indium gallium nitride (In2Ga3N5) in R3m, (0001)-plane biaxial strain: +2% by GGA-PBEsol -> cell parameter a 3.379 Å, unit-cell edge length c 40.56 Å, D_calc 6.320 g/cm^3, mean nearest-neighbour distance 2.001 Å, distance from indium to the closest atom in its first coordination shell 2.112 Å, longest In bond length in the first coordination shell 2.173 Å
Ge2SSe, free-standing 2D crystal by GGA-PBE -> calculated smallest direct gap 1.128 eV
cuprite-type Ag2O by GGA-PBEsol -> wavenumber of the lowest-lying optical phonon at the Brillouin zone centre (negative if imaginary) 41.73 1/cm
sodium yttrium iron oxide (NaY2FeO6) in R-3, +3% axial strain in the [0001] direction by LDA -> largest on-site spin moment 2.502 μ_B
lithium silver oxide (LiAg7O4) in C2/m by GGA-PBEsol -> cell parameter a 6.384 Å, unit-cell edge length c 9.133 Å, D_calc 6.925 g/cm^3, mean nearest-neighbour distance 1.973 Å, conventional unit cell angle β 90.83 degrees
TaSbSe5 in Cmcm by GGA-PBE -> near-Fermi-level density of states (DOS, window half-width ≈ 0.4 eV) 0.350 states/eV per atom
manganese bromide (MnBr2) in C2/m, pressure: 1.5 GPa by WC -> largest on-site spin moment 4.261 μ_B; vs expt.: MnBr2 (trigonal, P-3m1) at ambient pressure: ordered moment = 5 μB (for Mn, 1.35 K)
B4N3Sb in P-6m2 by LDA -> formation energy per atom 1.08 eV atom⁻¹
monoclinic CoSb2 in P2_1/c, -1.2% axial strain in the [100] direction by GGA-PBEsol -> cell parameter a 6.361 Å, b 6.335 Å, unit-cell edge length c 6.469 Å, D_calc 8.607 g/cm^3, mean nearest-neighbour distance 2.498 Å, distance from cobalt to the closest atom in its first coordination shell 2.476 Å; vs expt.: CoSb2 (P21/c): a = 6.508, b = 6.388, c = 6.543 Å (powder, on the paper's own axes); unstrained CoSb2 (P21/c): density = 8.34 g/cm³ (300 K)
indium gallium oxide (InGaO3) in R3c, ε_biax = +2% in the (10-10) plane, all other strains zero by GGA-PBEsol -> CBM effective mass 0.16 mₑ
cesium sodium nickel fluoride (CsNa2NiF5) in P4/mbm by r²SCAN -> largest on-site spin moment 1.720 μ_B
tungsten selenide (WSe2), free-standing 2D crystal by HSE03 -> calculated bandgap energy 2.01 eV
intermetallic Ru2Co3Cu5 in P-6m2 by PET-OMat-S (machine-learned potential) -> atomic volume 12.0 Å³/atom
In5PAs4 in Cm, (001)-plane biaxial strain: -1.5% by GGA-PBEsol -> strain energy 3.674 meV atom⁻¹, ⟨σ∥⟩ (tension positive) -1.425 GPa
lanthanum bismuth sulfide (LaBiS3) in P3m1 by GGA-PBE -> wavenumber of the lowest-lying optical phonon at the Brillouin zone centre (negative if imaginary) 51.99 1/cm, ε∞ (isotropic average) 9.695
cesium lead tin chloride (Cs2PbSnCl6) in P4/mmm by PET-OMAD-S (machine-learned potential) -> atomic volume 34.5 Å³/atom
LuGaPAs in Pmm2 by PET-OMat-S (machine-learned potential) -> wavenumber of the lowest-lying optical phonon at the Brillouin zone centre (negative if imaginary) 56.20 1/cm
strontium zinc tin oxide (SrZnSn2O6) in R3 by GGA-PBEsol -> bulk modulus K 122 GPa
zirconium aluminum carbide (ZrAl5C6) in C2/m by LAK -> calculated bandgap energy 0.00 eV
Pd3PtGe2Si2 in Pm, under uniaxial strain of +1% in the [100] direction, other dimensions fixed by GGA-PBEsol -> mean nearest-neighbour distance 2.462 Å, distance from germanium to the closest atom in its first coordination shell 2.487 Å, longest Ge bond length in the first coordination shell 2.921 Å
La2ZnNbO6 in P4/mmm, on the lattice of La2ZnVO6 by GGA-PBEsol -> near-Fermi-level density of states (DOS, window half-width ≈ 0.2 eV) 0.335 states/eV per atom
post-perovskite CaPtO3 by GGA-PBEsol -> D_calc 8.334 g/cm^3, mean nearest-neighbour distance 2.073 Å, cell parameter a 3.140 Å, b 9.819 Å, unit-cell edge length c 7.319 Å, Pt-site bond length averaged over the 6 nearest neighbours 2.030 Å; vs expt.: a = 3.126, b = 9.92, c = 7.351 Å (on the paper's own axes)
Ga7N2P5 in R3m, (0001)-plane biaxial strain: +1.5% by GGA-PBEsol -> calculated bandgap energy 0.00 eV
Ta7Fe6B2C6 in P6/m by GGA-PBE -> cell parameter a 9.465 Å, unit-cell edge length c 3.024 Å